Computed values

[PBEsol] wurtzite ZnO (P63mc), -1.5% biaxial strain in the (0001) plane (remark: without LO-TO splitting): highest zone-center phonon = 552 cm⁻¹; vs observed: ZnO (P63mc): highest zone-centre phonon 552 cm⁻¹ (the silent B1 mode, at 10 K, by inelastic neutron scattering, on a single crystal)
[PBEsol] wurtzite MgO, -1.6% [1-100] uniaxial strain (remark: without LO-TO splitting): highest zone-center phonon = 531 cm⁻¹; vs observed: unstrained MgO (rocksalt, Fm-3m): highest zone-centre phonon 396 cm⁻¹ (single crystal, 300 K, infrared spectroscopic ellipsometry)
[PBE] Y2CN (R-3m, No. 166) (remark: without LO-TO splitting): highest zone-center phonon = 527 cm⁻¹
[PBE+D3(BJ)] 1T-HfSe2, under biaxial strain of +1% in the (0001) plane, other dimensions fixed (remark: without LO-TO splitting): highest zone-center phonon = 215 cm⁻¹
[SCAN] rock salt CsCl (remark: without LO-TO splitting): highest zone-center phonon = 83 cm⁻¹; vs observed: CsCl (Pm-3m): highest zone-centre phonon 101 cm⁻¹ (film, far-infrared transmission)
[PET-OMat-S (machine-learned potential)] Ge2SnS2Te (Imm2) (remark: without LO-TO splitting): highest zone-center phonon = 227 cm⁻¹
[EAM (force field)] Ni6PtCo3Fe2 (Pm, No. 6) (remark: without LO-TO splitting): highest zone-center phonon = 311 cm⁻¹
[PBEsol] Ca3SrF8 (Pm-3m, No. 221), +1% [111] uniaxial strain (remark: without LO-TO splitting): highest zone-center phonon = 391 cm⁻¹
[PBEsol] orthorhombic Ti2La2O7 (Cmc2_1, No. 36), -1.5% (010) biaxial strain (remark: without LO-TO splitting): highest zone-center phonon = 807 cm⁻¹
[PET-OMAD-S (machine-learned potential)] AgZrTeSe (R3m, No. 160) (remark: without LO-TO splitting): highest zone-center phonon = 232 cm⁻¹
[SevenNet-0 (machine-learned potential)] ZrN (P6_3/mmc, No. 194) (remark: without LO-TO splitting): highest zone-center phonon = 377 cm⁻¹
[SevenNet-0 (machine-learned potential)] Pt8Ga2Te (P4/mmm) (remark: without LO-TO splitting): highest zone-center phonon = 154 cm⁻¹
[PET-OMAD-S (machine-learned potential)] AlNi2W (Fm-3m, No. 225), at a pressure of 4 GPa (remark: without LO-TO splitting): highest zone-center phonon = 314 cm⁻¹
[EAM (force field)] TaW6 (Fmmm) (remark: without LO-TO splitting): highest zone-center phonon = 231 cm⁻¹
[PBEsol] GaNaSe2 (I-42d, No. 122) (remark: without LO-TO splitting): highest zone-center phonon = 254 cm⁻¹
[MACE-MPA-0 (machine-learned potential)] YGaN2 (P3m1, No. 156) (remark: without LO-TO splitting): highest zone-center phonon = 520 cm⁻¹
[PBE+D3(BJ)] BiBaS2F (P4/nmm, No. 129) (remark: without LO-TO splitting): highest zone-center phonon = 361 cm⁻¹
[PBEsol] Hg2SSe (P3m1), -3.6% biaxial strain in the (0001) plane (remark: without LO-TO splitting): highest zone-center phonon = 265 cm⁻¹
[LDA] CdCl2-type NiCl2, -1.5% (0001) biaxial strain (remark: without LO-TO splitting): highest zone-center phonon = 284 cm⁻¹
[PET-OMat-S (machine-learned potential)] ScAg2 (I4/mmm) (remark: without LO-TO splitting): highest zone-center phonon = 203 cm⁻¹
[SevenNet-0 (machine-learned potential)] Ni2AuFe (R-3m, No. 166) (remark: without LO-TO splitting): highest zone-center phonon = 258 cm⁻¹
[PET-OMat-S (machine-learned potential)] PbZnNiFe (P4mm, No. 99) (remark: without LO-TO splitting): highest zone-center phonon = 200 cm⁻¹
[PET-OMat-S (machine-learned potential)] SnGeTe2 (P4/mmm, No. 123), +1% (100) biaxial strain (remark: without LO-TO splitting): highest zone-center phonon = 79 cm⁻¹
[PET-OMAD-S (machine-learned potential)] InSc2Y2N5 (R3m, No. 160) (remark: without LO-TO splitting): highest zone-center phonon = 604 cm⁻¹